Task: estimate the r²SCAN result for MnFeIr6 (space group P4/mmm).
Answer: electric field gradient Vzz at Mn -1.09 ×10²¹ V/m², manganese electric field gradient (EFG) asymmetry parameter 0.00, Mn quadrupolar coupling magnitude 8.70 MHz, Mn NQR frequency ν_NQR (highest line) 2.61 MHz, electric field gradient Vzz at Fe -0.58 ×10²¹ V/m² and iron electric field gradient (EFG) asymmetry parameter 0.00

Q: What does r2SCAN+rVV10 give for Ca6Bi2P (space group P21/c)?
A: The electric field gradient Vzz at Bi is -18.0 ×10²¹ V/m², the bismuth electric field gradient (EFG) asymmetry parameter is 0.33, the Bi quadrupolar coupling magnitude is 184 MHz, the Bi NQR frequency ν_NQR (highest line) is 30.3 MHz, the electric field gradient Vzz at P is -1.86 ×10²¹ V/m² and the phosphorus electric field gradient (EFG) asymmetry parameter is 0.85.

Task: estimate the r²SCAN result for Ce₆Mg₂₃Sb (space group Fm-3m, no. 225).
Answer: electric field gradient Vzz at Sb 0.01 ×10²¹ V/m²

Task: estimate the r2SCAN+U result for LiAgPuCl₆ (space group P-31c, no. 163).
Answer: electric field gradient Vzz at Li -0.015 ×10²¹ V/m², lithium electric field gradient (EFG) asymmetry parameter 0.57, Li quadrupolar coupling magnitude 0.015 MHz, Li NQR frequency ν_NQR (highest line) 0.008 MHz, electric field gradient Vzz at Ag -0.59 ×10²¹ V/m² and silver electric field gradient (EFG) asymmetry parameter 0.23

Task: estimate the r²SCAN result for Y₂Co₂Ga₃ (space group C2/m, no. 12).
Answer: electric field gradient Vzz at Y -7.15 ×10²¹ V/m², yttrium electric field gradient (EFG) asymmetry parameter 0.49, electric field gradient Vzz at Co -2.71 ×10²¹ V/m², cobalt electric field gradient (EFG) asymmetry parameter 0.45, Co quadrupolar coupling magnitude 27.5 MHz and Co NQR frequency ν_NQR (highest line) 5.78 MHz

Q: What does r2SCAN+rVV10 give for TiTa2S6 (space group C2/m)?
A: The electric field gradient Vzz at Ti is -2.96 ×10²¹ V/m², the titanium electric field gradient (EFG) asymmetry parameter is 0.17, the Ti quadrupolar coupling magnitude is 17.7 MHz, the Ti NQR frequency ν_NQR (highest line) is 3.78 MHz, the electric field gradient Vzz at Ta is -14.5 ×10²¹ V/m² and the tantalum electric field gradient (EFG) asymmetry parameter is 0.08.

Q: What does r2SCAN+rVV10 give for C₁₄H₁₂CdN₄OS₂ (space group C2/c, no. 15)?
A: The electric field gradient Vzz at S is 21.7 ×10²¹ V/m², the sulfur electric field gradient (EFG) asymmetry parameter is 0.22, the S quadrupolar coupling magnitude is 36.4 MHz and the S NQR frequency ν_NQR (highest line) is 18.4 MHz.

Q: What does r2SCAN+rVV10 give for C₂₆H₂₀CoN₁₀S₂ (space group C2/m, no. 12)?
A: The electric field gradient Vzz at Co is 11.9 ×10²¹ V/m², the cobalt electric field gradient (EFG) asymmetry parameter is 0.20, the Co quadrupolar coupling magnitude is 121 MHz, the Co NQR frequency ν_NQR (highest line) is 25.9 MHz, the electric field gradient Vzz at S is 21.3 ×10²¹ V/m² and the sulfur electric field gradient (EFG) asymmetry parameter is 0.02.

Q: What does r²SCAN give for Li₂SO₄ (space group Cmcm, no. 63)?
A: The electric field gradient Vzz at S is -0.51 ×10²¹ V/m², the sulfur electric field gradient (EFG) asymmetry parameter is 0.35, the S quadrupolar coupling magnitude is 0.857 MHz and the S NQR frequency ν_NQR (highest line) is 0.437 MHz.
Experimentally, Li2SO4 (P21/c) has a field gradient asymmetry of 0.91 (for S, by solid-state NMR) and a quadrupole coupling of 0.877 MHz (for S, give or take 0.05, for ³³S, by solid-state NMR).

Q: What does r²SCAN give for BaSr3Pt8 (space group R3m)?
A: The electric field gradient Vzz at Ba is -0.43 ×10²¹ V/m², the barium electric field gradient (EFG) asymmetry parameter is 0.00, the Ba quadrupolar coupling magnitude is 2.47 MHz and the Ba NQR frequency ν_NQR (highest line) is 1.24 MHz.

Task: estimate the r²SCAN result for Ba₂Ta₆O₁₅(TeO₃)₂ (space group C2/m, no. 12).
Answer: electric field gradient Vzz at Ba 10.6 ×10²¹ V/m², barium electric field gradient (EFG) asymmetry parameter 0.12, Ba quadrupolar coupling magnitude 60.4 MHz, Ba NQR frequency ν_NQR (highest line) 30.3 MHz, electric field gradient Vzz at Te -47.9 ×10²¹ V/m² and tellurium electric field gradient (EFG) asymmetry parameter 0.05

Task: estimate the r²SCAN result for Ti₆C₂O₂N (space group C2/m, no. 12).
Answer: electric field gradient Vzz at N 0.62 ×10²¹ V/m², nitrogen electric field gradient (EFG) asymmetry parameter 0.19, N quadrupolar coupling magnitude 0.309 MHz and N NQR frequency ν_NQR (highest line) 0.246 MHz